DFT results

Calculations on TlCu₂Br₃ [No. 63] with AM05 yield a lowest optical phonon frequency at Γ (imaginary shown as negative) of 20.65 cm⁻¹.
With DFT (PBEsol), we obtain for TiO₂ [No. 136] (keeping the SnO₂ lattice) a ⟨d_NN⟩ of 2.057 Å and a mean distance between the titanium site and the 6 closest atoms of 2.069 Å.
Calculations on CoRuGeSi [No. 31] with SevenNet-0 (machine-learned potential) (remark: without LO-TO splitting) yield a highest-frequency Γ mode without LO–TO splitting of 340 cm⁻¹.
Calculations on Co₂NiSi₆ [No. 164] (biaxially strained by -3.6% in the (0001) plane) with DFT (PBEsol) yield a unit-cell edge length a of 3.637 Å, a lattice parameter c of 9.554 Å, a density ρ of 5.235 g/cm^3, a ⟨d_NN⟩ of 2.265 Å, a shortest bond length from Ni to its first coordination sphere of 2.281 Å and a longest center-to-vertex distance in the Ni coordination polyhedron of 2.374 Å.
With r2SCAN meta-GGA, we obtain for CdHgSSe [No. 156] (under uniaxial strain of +1.6% in the [0001] direction) a calculated minimum vertical band gap of 0.197 eV.
Calculations on RbKRhF₆ [No. 216] (+1.5% [001] uniaxial strain, lateral dimensions fixed) with DFT (PBE) yield a magnetic moment of 0.11 Bohr magnetons per atom.
Calculations on Cu3In2AlO6 [C2/m] (+1% biaxial strain in the (001) plane) with DFT (PBEsol) (remark: doubtful) yield a harmonic average of the effective mass of holes over crystal directions of 3.341 m0.
Calculations on NbMoTi₂Si₄ [No. 25] with WC yield a calculated band-gap energy of 0.00 eV.
Calculations on Al₂O₃ [No. 148] with rigid-ion Morse (force field) yield a B_0 of 237 GPa. As measured, Al2O3 (phase not stated) has a bulk modulus of 252.1 GPa (adiabatic, ultrasonic).
With DFT (PBE), we obtain for Hf3TiO8 [Amm2] a mean atomic volume of 11.0 Å3/atom.
Calculations on Si5GeN8 [Pm] (+3% biaxial strain in the (001) plane, other dimensions held) with PBE+D3 yield a harmonic average of the effective mass of holes over crystal directions of 1.049 m0.
Calculations on anti-CdCl2-type Cs2O [R-3m] (+1.2% biaxial strain in the (0001) plane) with DFT (PBEsol) (remark: without LO-TO splitting) yield a highest-frequency Γ mode without LO–TO splitting of 280 cm⁻¹.
Calculations on Cs₂KInI₆ [No. 225] with PBE0@PBE yield a calculated minimum vertical band gap of 2.909 eV.
Calculations on Zr₃N₂O₃ [No. 63] (under uniaxial strain of +0.5% in the [001] direction) with DFT (PBEsol) yield a longest center-to-vertex distance in the Zr coordination polyhedron of 2.318 Å and a mean strain normal to the load axis of -0.121 %.
With PBE+D3(BJ), we obtain for Cd₃Cu₅ [No. 25] (keeping the Cd₃Zn₅ lattice) a D(E) averaged from about 0.2 eV below to about 0.2 eV above E_F of 0.328 states/eV per atom.
Calculations on CuCr2O4 [Fd-3m] with PET-OMat-S (machine-learned potential) yield a mean atomic volume of 10.8 Å3/atom. Experimentally, CuCr2O4 (I41/amd) has a volume of 10.13 Å³/atom (295 K, diffraction).